DFT results

Crystal  Space group  Case  experimental value  Method  Bulk modulus K [GPa]
ordered ZnS0.5Te0.5  #160  -  -  DFT (PBE)  53
rock salt AlAs  -  -  AlAs (zincblende, F-43m): bulk modulus = 74 GPa  PET-OMat-S (machine-learned potential)  73
TiTaAl2  #123  -  -  PET-OMat-S (machine-learned potential)  129
RhCo  #156  -  -  MACE-MPA-0 (machine-learned potential)  231
LuYOsMg  #216  -  -  DFT (PBEsol)  96
Al6P4SbAs  #6  -  -  GFN1-xTB (tight binding)  68
Ca2ZrPtO6  #12  -  -  PET-OMat-S (machine-learned potential)  136
CrMoO6  #123  -  -  PET-OMAD-S (machine-learned potential)  210
WRuSi  #189  -  -  PET-OMat-S (machine-learned potential)  258
β-Ag2Te  -  -  bulk modulus = 66.48 GPa (monoclinic beta-Ag2Te, powder, 300 K, high-pressure XRD)  PET-OMAD-S (machine-learned potential)  66
ordered Sn0.5Si0.5C  #160  -  -  PET-MAD-S 1.6+D3(BJ) (machine-learned potential)  176
InGa3Al2P6  P-4m2  -  -  GFN1-xTB (tight binding)  72
SnPbGe2  #8  -  -  PET-OMat-S (machine-learned potential)  40
InGa2B2N5  I-4m2  -  -  DFT (PBEsol)  228
Pb3CGe2  #156  -  -  PET-OMat-S (machine-learned potential)  42
diamond cubic Si  -  -  bulk modulus = 97.7 GPa  DFT (PBE)  88
Zr4Sb5P3  Pm  -  -  PET-OMat-S (machine-learned potential)  76
Fe3Co4Mn5  Pmmm  -  -  MACE-MPA-0 (machine-learned potential)  110
BiSbTe3  #160  -  -  PBE+D3(BJ)  40
PCl3  #173  -  -  DFT-LDA  25
ordered Mg0.5Zn0.5O  #31  -  -  MACE-MPA-0 (machine-learned potential)  125
PbSc2ZrO6  P21/c  -  -  MACE-MPA-0 (machine-learned potential)  83
Ga3P2As  #156  constrained to the In3P2As lattice  -  PET-OMAD-S (machine-learned potential)  23
In3AlO6  R3  -  -  MACE-MPA-0 (machine-learned potential)  165
B2Al3P4As  #160  -  -  PET-MAD-S 1.6 (machine-learned potential)  94
Cu2RhCoAl4  P4/mmm  -  -  SevenNet-l3i5 (machine-learned potential)  154
TiH2  #225  constrained to the ZrH2 lattice  unstrained TiH2 (phase not stated): bulk modulus = 142 GPa  PET-OMat-S (machine-learned potential)  47
CuAu-ordered In0.5Ga0.5Sb  -  -  -  WC  46
Hg8S2Se3Te3  #6  -  -  Stillinger-Weber (force field)  50
B1 AlN  -  -  bulk modulus = 221 GPa (rocksalt)  PET-MAD-S 1.6 (machine-learned potential)  230
AlMoCo6  #187  -  -  EAM (force field)  142
NaLaSn2O6  #123  under an applied pressure of 12 GPa  -  DFT (PBE)  201